## Co2AsTe2 (space group P63/mmc)
r2SCAN+rVV10 results
formation enthalpy: -0.17 eV/atom

## CuBr-IV (space group P4/nmm)
HSE06+D3 results
V/N: 20.8 Å3/atom
observed: CuBr (F-43m): volume = 23.03 Å³/atom (diffraction)

## Zr2HIBr5 (space group Amm2), wavelength: 633, thickness: 10
r2SCAN, for the best-conducting or the mean polarisation results
lowest plasmon energy ħω_p (highest-conductivity or averaged polarization): 1.39 eV
photon energy at which the interband ε2 reaches 1 for the best-conducting or the mean polarization: 3.39 eV

## Pb4O3I2 (space group C222)
HSE06 hybrid DFT results
computed smallest direct gap: 1.70 eV

## RaCuSeF (space group P4/nmm)
r2SCAN+rVV10 results
volumetric mass density: 7.54 g/cm3
E_hull (compound itself excluded from the hull): -18 meV/atom
cohesion energy: 4.54 eV/atom

## tin monoarsenide (SnAs) (space group F-43m)
r2SCAN+rVV10 results
total magnetic moment per atom: 0.00 μB/atom

## Sc2B3H (space group R-3m)
DFT (PBEsol) results
electrical resistivity of a square nanowire 8 nm wide at 300 K: 22.4 μΩ cm

## Sr2Pt10H (space group Cmmm)
r2SCAN+rVV10 results
majority-minus-minority spin polarisation of the current: 0.0 %
root mean square Fermi velocity: 4.61 10⁵ m/s
minimum directional plasma frequency: 4.17 eV
ρλ product: 11.7 10⁻¹⁶ Ω m²
resistivity–mean free path product along the most favorable axis: 8.9 10⁻¹⁶ Ω m²
ρ0λ along the worst transport axis: 14.9 10⁻¹⁶ Ω m²